DFT results

Task: estimate the r²SCAN result for Bi₂Ge₃O₉ [P6₃/m].
Answer: lattice constant a 7.002 Å and lattice constant c 9.903 Å
When it is measured, a = 7.006, c = 9.786 Å (diffraction).

Task: estimate the PBEsol+SOC result for the (100) surface of DyMn2Ge2 [I4/mmm] (7.8 Å film).
Answer: work function 4.06 eV

Q: What does MACE-MPA-0 (machine-learned potential) give for the (112̄0) surface plane of Ag₂Cu₅ [R3̄m] (4.0 Å thick film)?
A: The surface energy is 1.13 J/m2.

Task: estimate the r²SCAN+SOC result for the point defect Sc(Ta) (site 1 of 2) in C₄NbTa₂Ti [P4mm] (substitution level 1/8).
Answer: density of states within about 0.4 eV of the Fermi level 0.284 states/eV per atom

Task: estimate the PBEsol+DMFT result for Ga₂MnNi₃ [P3̄m1].
Answer: largest lasting moment of a d shell in the paramagnet 3.496 μB and largest instantaneous moment of a d shell 3.656 μB

Q: What does r²SCAN give for the (0 1 0) surface plane of K₂O₇W₂ [P2₁/c] (6.9 Å thick film)?
A: The calculated band gap is 2.72 eV.

Task: estimate the PBEsol+DMFT result for the point defect Ga(Ge) in CoGe₂Ir [Fm3̄m] (substitution level 1/16).
Answer: largest lasting moment of a d shell in the paramagnet 0.868 μB and largest instantaneous moment of a d shell 1.532 μB

Q: What does r²SCAN give for the (0 0 1) surface plane of NiPt₃Ta [C2/c] (8.9 Å thick film)?
A: The surface energy is 2.12 J/m2.

Task: estimate the vdW-DF3-opt1 result for the (1 1 1) surface plane of CHf₂Rh₆ [Fm3̄m] (18.3 Å thick film) (remark: doubtful: it includes the strain energy of another functional's geometry).
Answer: surface energy 2.63 J/m2

Q: What does r²SCAN give for the neutral point defect Ga(Al) in Al₂EuGa₂ [I4/mmm] (25 atoms per supercell)?
A: The density of states within about 0.4 eV of the Fermi level is 0.573 states/eV per atom, the spin polarisation near the Fermi level is 55.14 %, the net spin moment of the cell is 35.34 μB and the largest spin moment on one atom is 6.506 μB.

Q: What does r²SCAN give for AlHf₂Ni₅Pt₈ [C2/m] (short dopant–dopant distance) (remark: doubtful: the cells may differ in a second way, such as a distortion that only some of them made, so their differences needn't come from the stated change)?
A: The interaction energy of the pair (negative for attraction) is 0.227 eV.

Task: estimate the revTPSS result for K₂P₂Si [Ibam].
Answer: formation energy -0.54 eV/atom

Task: estimate the PBEsol result for CuNpOP [P4/nmm].
Answer: lattice constant a 3.718 Å, lattice constant c 8.058 Å, density 10.36 g/cm³, mean distance to the nearest neighbour 2.303 Å and shortest distance between two atoms 2.268 Å
As measured, it has a = 3.773 Å (single crystal, 100 K, single-crystal X-ray diffraction).

Q: What does PBEsol give for CdIn₃Mg₄ [P4/mmm]?
A: The density of states within about 0.4 eV of the Fermi level is 0.386 states/eV per atom.

Q: What does BLYP give for the (101̄0) surface plane of Ir₅Pd [P3̄m1] (9.4 Å thick film)?
A: The work function is 4.78 eV.

Q: What does HSE06 give for the (0001) surface plane of Co₂Fe₇ [P3̄m1] (7.3 Å thick film)?
A: The calculated band gap is 0.00 eV.